Compound  Symmetry  Functional  Volume [Å³/atom]  observed
CoGa2Se4  P-3m1  r²SCAN+rVV10  22.1  -
LaTeCl  Pnma  r²SCAN+rVV10  28.2  -
Ba3SiO  Pnma  r²SCAN+rVV10  30.4  -
ZrNiAu  Pnma  r²SCAN  16.6  -
LuTaN2  P63/mmc  r²SCAN  11.6  -
KScSe2  R-3m  r²SCAN+rVV10  25.7  -
K2PtTe2  Immm  r²SCAN  32.6  -
La6Ir3Ag  P21/m  r²SCAN+rVV10  29.7  -
silver indium selenide (AgInSe2)  R-3m  r²SCAN  22.6  AgInSe2 (I-42d): volume = 27.00 Å³/atom (diffraction)
Chevrel Mo3Se4  -  GGA-PBEsol  20.7  volume = 21.06 Å³/atom (diffraction)
Mn3FeGa4  P4/mmm  r²SCAN  13.8  -
AgMg2GaS4  Pmn21  HSE  22.3  -